Relaxed structures from a DFT study of interstitial Ar in GeO2 (P3121)

They can include metastable forms and reference structures, such as a clean host or a free molecule. Learned potentials proposed many of the starting structures, and made any amorphous part.

A periodic cell (ArGe24O48), relaxed in DD-RSH-CAM:
73
Lattice="-4.9875 -8.6387 0 -9.9751 0 0 0 0 -11.3487" pbc="T T T"
O -9.251 -4.734 -10.789
O -4.147 -4.743 -10.825
O -7.348 -0.862 -10.816
O -1.651 -0.496 -10.819
Ar -10.389 -7.922 -10.405
O -13.715 -7.312 -10.019
O -8.05 -7.024 -9.99
O -11.273 -3.098 -9.983
O -6.226 -3.14 -9.989
Ge -5.093 -4.305 -9.459
Ge -7.464 -8.538 -9.448
Ge -10.228 -4.338 -9.426
Ge -7.953 -0.074 -9.41
O -11.22 -5.621 -8.865
O -3.631 -1.063 -8.911
O -5.994 -5.607 -8.843
O -9.028 -1.201 -8.715
O -4.13 -3.712 -8.178
O -11.895 -8.222 -8.11
O -6.525 -8.203 -8.056
O -9.247 -3.866 -8.097
Ge -11.174 -6.75 -7.567
Ge -3.596 -2.192 -7.61
Ge -6.025 -6.66 -7.503
Ge -8.716 -2.358 -7.483
O -9.547 -7.02 -7.069
O -7.054 -2.482 -7.075
O -2.01 -2.444 -7.018
O -4.464 -6.912 -6.864
O -7.061 -6.046 -6.283
O -4.545 -1.65 -6.283
O -11.942 -6.094 -6.179
O -9.504 -1.847 -6.048
Ge -8.665 -6.332 -5.754
Ge -6.148 -1.907 -5.733
Ge -13.53 -6.265 -5.567
Ge -1.18 -1.948 -5.604
O -9.317 -4.824 -5.257
O -4.133 -4.713 -5.122
O -6.733 -0.429 -5.096
O -1.738 -0.442 -5.02
O -8.729 -7.34 -4.362
O -6.23 -3.035 -4.439
O -11.309 -3.097 -4.337
O -13.606 -7.3 -4.202
Ge -10.252 -4.372 -3.893
Ge -5.205 -4.271 -3.855
Ge -12.626 -8.619 -3.704
Ge -7.742 -8.586 -3.725
O -6.117 -5.651 -3.41
O -11.192 -5.664 -3.282
O -8.688 -1.227 -3.176
O -3.779 -1.207 -3.175
O -9.24 -3.908 -2.594
O -11.591 -8.2 -2.388
O -6.791 -8.091 -2.383
O -4.359 -3.8 -2.441
Ge -6.067 -6.59 -1.976
Ge -8.677 -2.43 -1.956
Ge -11.009 -6.655 -1.892
Ge -3.785 -2.301 -1.848
O -4.494 -6.883 -1.362
O -7.092 -2.772 -1.401
O -9.374 -6.768 -1.348
O -2.202 -2.599 -1.28
O -6.912 -5.741 -0.742
O -11.964 -6.049 -0.595
O -9.605 -1.927 -0.618
O -4.746 -1.707 -0.548
Ge -13.57 -6.268 -0.034
Ge -8.427 -6.107 -0.048
Ge -6.33 -2.126 -0.01
Ge -1.207 -2.06 0

A periodic cell (ArGe24O48, charge +1, net moment 1 μB), relaxed in HSE06:
73
Lattice="-4.9875 -8.6387 0 -9.9751 0 0 0 0 -11.3487" pbc="T T T"
Ge -3.837 -6.54 -11.257
Ge -8.589 -6.228 -11.276
Ge -1.065 -1.71 -11.295
O -4.201 -4.919 -10.791
O -9.235 -4.693 -10.798
O -6.803 -0.478 -10.797
O -1.607 -0.186 -10.69
O -6.2 -3.079 -10.003
O -11.169 -2.858 -9.969
O -13.868 -7.531 -9.868
O -8.756 -7.287 -9.914
Ge -7.7 -8.554 -9.364
Ge -5.187 -4.363 -9.439
Ge -10.223 -4.224 -9.428
Ge -7.72 -0.098 -9.366
O -11.286 -5.538 -8.983
O -3.679 -1.302 -8.973
O -6.204 -5.663 -8.912
O -8.703 -1.405 -8.831
O -11.68 -8.18 -8.095
O -4.165 -3.909 -8.114
O -9.25 -3.955 -8.017
O -6.783 -8.185 -7.937
Ge -11.1 -6.614 -7.611
Ge -3.556 -2.365 -7.597
Ge -6.085 -6.662 -7.485
Ge -8.586 -2.457 -7.451
O -9.447 -6.829 -7.118
O -4.448 -6.904 -6.975
O -6.928 -2.723 -7.017
O -1.928 -2.61 -7.045
O -11.917 -6.006 -6.197
O -6.953 -5.957 -6.153
O -4.428 -1.709 -6.24
O -9.434 -1.79 -6.087
Ge -8.617 -6.2 -5.728
Ge -6.052 -1.98 -5.706
Ge -13.539 -6.25 -5.625
Ge -11.1 -1.993 -5.629
O -6.78 -0.458 -5.288
O -9.227 -4.678 -5.154
O -4.156 -4.71 -5.089
O -1.711 -0.433 -5.141
O -8.782 -7.284 -4.372
O -13.644 -7.329 -4.254
O -11.309 -3.08 -4.269
O -6.163 -2.946 -4.267
Ge -7.751 -8.581 -3.855
Ge -7.723 -0.102 -3.879
Ge -10.23 -4.351 -3.78
Ge -5.135 -4.235 -3.731
O -11.176 -5.754 -3.273
O -8.764 -1.354 -3.295
O -3.853 -1.183 -3.32
O -6.201 -5.506 -3.223
O -11.587 -8.461 -2.544
O -6.833 -8.125 -2.455
O -9.306 -3.908 -2.369
O -4.135 -3.769 -2.376
Ge -10.949 -6.956 -2.049
Ge -6.187 -6.628 -1.913
Ge -8.623 -2.378 -1.892
Ge -3.647 -2.16 -1.904
O -4.567 -7.017 -1.38
O -6.991 -2.66 -1.372
O -1.985 -2.078 -1.39
O -9.407 -6.952 -1.312
Ar -11.784 -4.521 -0.804
O -12.024 -6.753 -0.48
O -6.97 -5.979 -0.495
O -9.405 -1.64 -0.517
O -4.532 -1.625 -0.513
Ge -6.147 -1.99 -0.006

A periodic cell (ArGe24O48, charge +1, net moment 1 μB), relaxed in HSE06:
73
Lattice="-4.9875 -8.6387 0 -9.9751 0 0 0 0 -11.3487" pbc="T T T"
O -4.274 -4.699 -10.892
O -1.507 -0.394 -10.938
O -9.196 -4.809 -10.802
O -6.903 -0.395 -10.837
O -13.998 -7.34 -10.115
O -8.602 -7.46 -10.015
O -11.147 -2.986 -10.009
O -6.281 -2.987 -10.008
Ge -12.949 -8.571 -9.511
Ge -7.381 -8.586 -9.549
Ge -10.166 -4.31 -9.451
Ge -5.274 -4.314 -9.53
O -6.3 -5.592 -8.962
O -3.103 -1.602 -8.977
O -11.29 -5.526 -8.944
O -8.84 -1.314 -8.941
Ar -5.155 -0.694 -8.653
O -6.602 -8.192 -8.077
O -12.17 -7.958 -8.067
O -4.238 -3.968 -8.145
O -9.164 -3.915 -8.085
Ge -11.268 -6.56 -7.553
Ge -8.592 -2.36 -7.565
Ge -6.129 -6.594 -7.544
Ge -3.464 -2.635 -7.408
O -9.632 -6.942 -7.081
O -6.925 -2.533 -7.088
O -4.51 -6.782 -7.002
O -1.842 -2.834 -6.913
O -7.094 -6.021 -6.234
O -4.392 -1.837 -6.184
O -9.408 -1.726 -6.162
O -12.011 -5.893 -6.137
Ge -8.727 -6.309 -5.726
Ge -6.08 -1.954 -5.677
Ge -3.656 -6.216 -5.603
Ge -11.013 -2.001 -5.578
O -9.329 -4.774 -5.191
O -1.794 -0.487 -5.203
O -6.641 -0.385 -5.188
O -4.263 -4.676 -5.085
O -8.806 -7.394 -4.368
O -13.732 -7.373 -4.317
O -6.297 -2.987 -4.303
O -11.177 -2.996 -4.169
Ge -10.221 -4.388 -3.751
Ge -7.687 -0.022 -3.828
Ge -2.78 -0.039 -3.832
Ge -5.285 -4.276 -3.729
O -8.696 -1.363 -3.371
O -6.327 -5.595 -3.304
O -3.802 -1.322 -3.26
O -11.268 -5.659 -3.218
O -6.759 -8.239 -2.482
O -11.738 -8.274 -2.412
O -9.141 -4 -2.44
O -4.324 -3.872 -2.339
Ge -6.15 -6.7 -1.972
Ge -8.542 -2.432 -2.007
Ge -11.137 -6.742 -1.861
Ge -3.685 -2.333 -1.846
O -4.482 -6.857 -1.52
O -6.912 -2.605 -1.44
O -2.038 -2.614 -1.362
O -9.495 -6.986 -1.343
O -9.395 -1.805 -0.626
O -11.995 -6.104 -0.484
O -6.957 -6.098 -0.546
O -4.524 -1.634 -0.474
Ge -3.704 -6.247 -0.094
Ge -11.018 -2.002 -0.091
Ge -8.591 -6.328 -0.018
Ge -6.193 -1.898 -0.029

A periodic cell (ArGe24O48, charge +1, net moment 1 μB), relaxed in DD-RSH-CAM:
73
Lattice="-4.9875 -8.6387 0 -9.9751 0 0 0 0 -11.3487" pbc="T T T"
Ge -8.599 -6.25 -11.275
Ge -1.074 -1.729 -11.295
Ge -3.86 -6.549 -11.246
O -4.195 -4.957 -10.759
O -9.251 -4.75 -10.777
O -6.803 -0.525 -10.765
O -1.592 -0.236 -10.652
O -6.156 -3.109 -10.044
O -11.13 -2.886 -10.006
O -13.821 -7.556 -9.899
O -8.706 -7.312 -9.94
Ge -7.673 -8.555 -9.361
Ge -5.166 -4.361 -9.442
Ge -10.212 -4.231 -9.437
Ge -7.699 -0.103 -9.364
O -11.254 -5.517 -8.953
O -6.158 -5.634 -8.88
O -3.635 -1.277 -8.936
O -8.671 -1.372 -8.791
O -4.16 -3.861 -8.153
O -11.682 -8.132 -8.128
O -9.249 -3.907 -8.059
O -6.779 -8.134 -7.963
Ge -11.112 -6.597 -7.611
Ge -3.566 -2.35 -7.596
Ge -6.095 -6.64 -7.484
Ge -8.6 -2.443 -7.454
O -9.49 -6.799 -7.09
O -6.974 -2.705 -6.989
O -1.975 -2.59 -7.01
O -4.493 -6.878 -6.937
O -4.478 -1.739 -6.275
O -11.961 -6.027 -6.229
O -6.994 -5.969 -6.187
O -9.478 -1.824 -6.116
Ge -8.625 -6.214 -5.73
Ge -6.068 -2.003 -5.709
Ge -13.547 -6.264 -5.623
Ge -11.113 -2.012 -5.626
O -6.776 -0.507 -5.259
O -9.226 -4.728 -5.123
O -1.716 -0.485 -5.104
O -4.148 -4.757 -5.048
O -8.738 -7.311 -4.41
O -13.597 -7.35 -4.285
O -11.271 -3.108 -4.299
O -6.119 -2.979 -4.301
Ge -7.734 -8.582 -3.852
Ge -7.701 -0.103 -3.881
Ge -10.209 -4.348 -3.778
Ge -5.109 -4.234 -3.725
O -11.127 -5.735 -3.251
O -8.718 -1.329 -3.268
O -3.823 -1.148 -3.285
O -6.15 -5.479 -3.177
O -11.584 -8.409 -2.573
O -6.827 -8.073 -2.491
O -9.307 -3.861 -2.399
O -4.128 -3.716 -2.405
Ge -10.937 -6.941 -2.064
Ge -6.195 -6.611 -1.907
Ge -8.635 -2.361 -1.893
Ge -3.654 -2.138 -1.899
O -4.608 -6.996 -1.342
O -9.449 -6.944 -1.278
O -7.036 -2.631 -1.34
O -2.032 -2.049 -1.346
Ar -11.789 -4.526 -0.809
O -9.449 -1.655 -0.551
O -12.075 -6.78 -0.538
O -7.014 -6.002 -0.522
O -4.579 -1.641 -0.549
Ge -6.159 -2.003 -0.005

A periodic cell (ArGe24O48, charge +1, atomic moments summing to 0.9 μB), relaxed in r2SCAN with forces of up to 0.18 eV/Å left:
73
Lattice="-4.9875 -8.6387 0 -9.9751 0 0 0 0 -11.3487" pbc="T T T"
Ge -3.781 -6.523 -11.275
Ge -8.591 -6.211 -11.286
Ge -1.043 -1.69 -11.284
O -4.201 -4.877 -10.832
O -9.226 -4.639 -10.821
O -6.803 -0.442 -10.828
O -1.63 -0.139 -10.731
O -6.233 -3.058 -9.961
O -8.812 -7.267 -9.895
O -11.209 -2.834 -9.938
O -13.901 -7.504 -9.843
Ge -7.732 -8.554 -9.368
Ge -5.201 -4.383 -9.444
Ge -10.233 -4.221 -9.421
Ge -7.742 -0.098 -9.369
O -11.318 -5.557 -9.011
O -3.719 -1.333 -9.005
O -6.249 -5.698 -8.937
O -8.742 -1.44 -8.868
O -11.668 -8.232 -8.069
O -4.167 -3.964 -8.081
O -9.248 -4.002 -7.982
O -6.785 -8.246 -7.918
Ge -11.089 -6.631 -7.617
Ge -3.544 -2.389 -7.598
Ge -6.076 -6.695 -7.487
Ge -8.571 -2.47 -7.445
O -9.408 -6.864 -7.14
O -1.883 -2.639 -7.07
O -4.403 -6.936 -7.01
O -6.88 -2.728 -7.048
O -11.873 -5.986 -6.17
O -4.377 -1.682 -6.208
O -6.912 -5.954 -6.122
O -9.398 -1.759 -6.06
Ge -8.608 -6.183 -5.727
Ge -6.038 -1.945 -5.707
Ge -13.53 -6.235 -5.629
Ge -11.092 -1.981 -5.621
O -6.783 -0.398 -5.314
O -9.233 -4.632 -5.173
O -1.703 -0.383 -5.169
O -4.168 -4.662 -5.131
O -8.82 -7.25 -4.332
O -13.692 -7.303 -4.226
O -11.35 -3.061 -4.235
O -6.21 -2.912 -4.244
Ge -7.765 -8.57 -3.854
Ge -7.75 -0.099 -3.878
Ge -10.257 -4.364 -3.769
Ge -5.169 -4.235 -3.742
O -3.883 -1.208 -3.358
O -11.238 -5.771 -3.275
O -6.25 -5.534 -3.262
O -8.814 -1.379 -3.317
O -11.602 -8.505 -2.519
O -6.832 -8.172 -2.416
O -4.149 -3.809 -2.357
O -9.302 -3.958 -2.337
Ge -10.985 -6.963 -2.001
Ge -6.173 -6.639 -1.904
Ge -8.608 -2.401 -1.893
Ge -3.645 -2.176 -1.92
O -9.368 -6.964 -1.351
O -4.517 -7.036 -1.419
O -6.942 -2.692 -1.399
O -1.932 -2.085 -1.441
Ar -11.785 -4.457 -0.826
O -6.934 -5.951 -0.468
O -9.353 -1.626 -0.485
O -4.478 -1.61 -0.48
O -11.98 -6.74 -0.419
Ge -6.128 -1.987 -0.004

A periodic cell (ArGe24O48, charge +1, net moment 1 μB), relaxed in DD-RSH-CAM:
73
Lattice="-4.9875 -8.6387 0 -9.9751 0 0 0 0 -11.3487" pbc="T T T"
O -4.275 -4.753 -10.864
O -1.501 -0.446 -10.902
O -9.195 -4.863 -10.763
O -6.901 -0.44 -10.803
O -8.573 -7.487 -10.05
O -13.96 -7.373 -10.147
O -11.111 -3.013 -10.039
O -6.231 -3.005 -10.035
Ge -7.36 -8.569 -9.558
Ge -12.927 -8.571 -9.509
Ge -10.15 -4.307 -9.452
Ge -5.253 -4.314 -9.533
O -6.257 -5.565 -8.937
O -11.25 -5.496 -8.906
O -3.052 -1.568 -8.92
O -8.802 -1.284 -8.907
Ar -5.154 -0.697 -8.653
O -4.232 -3.92 -8.18
O -6.601 -8.142 -8.113
O -12.169 -7.906 -8.109
O -9.166 -3.862 -8.117
Ge -6.136 -6.576 -7.55
Ge -11.281 -6.547 -7.557
Ge -8.601 -2.341 -7.565
Ge -3.485 -2.631 -7.396
O -9.676 -6.925 -7.052
O -6.967 -2.51 -7.055
O -4.552 -6.759 -6.97
O -1.89 -2.809 -6.886
O -7.137 -6.049 -6.278
O -12.052 -5.906 -6.17
O -4.433 -1.866 -6.207
O -9.454 -1.752 -6.193
Ge -8.737 -6.331 -5.732
Ge -6.092 -1.972 -5.677
Ge -3.66 -6.232 -5.605
Ge -11.023 -2.021 -5.577
O -9.323 -4.83 -5.161
O -1.794 -0.537 -5.169
O -6.639 -0.434 -5.155
O -4.261 -4.727 -5.051
O -13.687 -7.396 -4.354
O -8.763 -7.423 -4.407
O -6.253 -3.014 -4.333
O -11.137 -3.027 -4.203
Ge -10.194 -4.388 -3.753
Ge -7.668 -0.021 -3.828
Ge -2.762 -0.039 -3.831
Ge -5.265 -4.278 -3.728
O -6.293 -5.567 -3.269
O -8.653 -1.339 -3.339
O -11.22 -5.632 -3.185
O -3.762 -1.293 -3.229
O -6.76 -8.188 -2.515
O -9.133 -3.955 -2.473
O -11.735 -8.224 -2.446
O -4.324 -3.823 -2.369
Ge -6.165 -6.681 -1.97
Ge -8.55 -2.415 -2.005
Ge -11.146 -6.725 -1.863
Ge -3.695 -2.315 -1.847
O -4.53 -6.836 -1.489
O -6.956 -2.58 -1.404
O -9.54 -6.964 -1.307
O -2.081 -2.583 -1.328
O -9.437 -1.827 -0.66
O -7.005 -6.12 -0.576
O -12.039 -6.127 -0.522
O -4.561 -1.652 -0.506
Ge -3.716 -6.269 -0.093
Ge -11.024 -2.023 -0.09
Ge -8.604 -6.346 -0.016
Ge -6.198 -1.909 -0.023
